SiO2 (P1)
functional: PW91
volume: 17 Å³/atom
experiment: volume 14.74 Å³/atom (diffraction)

Mg3Zn3Al4N8 (C2), -1.5% uniaxial strain along [010]
functional: DFT-r2SCAN
volume: 11 Å³/atom

InBP2 (P-4m2), +1% biaxial strain in the (001) plane
functional: DFT-PBE
volume: 18 Å³/atom

Ni₈CoFe₂Mn (C2/m, #12), uniaxially strained by -1% along [100]
functional: MEAM (force field)
volume: 11 Å³/atom

Cr₂WB₃ (C2/m, #12)
functional: SevenNet-0 (machine-learned potential)
volume: 9 Å³/atom

Sr2TiSnO6 (P4/mmm), at 7.5 GPa
functional: rigid-ion Morse (force field)
volume: 12 Å³/atom

NiPdPtFe (Pmmm, #47)
functional: DFT (LDA)
volume: 13 Å³/atom

SnZnSe₂ (Pm, #6)
functional: DFT-PBEsol
volume: 26 Å³/atom